Computed values

[DFT (r2SCAN)] Y3Mn4Fe4ScO16 (space group P1): cell volume per atom = 12.3 Å3/atom
[DFT (r2SCAN)] Hf3As3Te (space group I-43m): cell volume per atom = 22.7 Å3/atom
[r²SCAN+rVV10] AlAs (space group P4_2/mnm): cell volume per atom = 23.8 Å3/atom [experimental value: AlAs (F-43m): volume = 22.67 Å³/atom (diffraction)]
[r²SCAN0] LiCa7Te8F48 (space group I4mm): cell volume per atom = 19.7 Å3/atom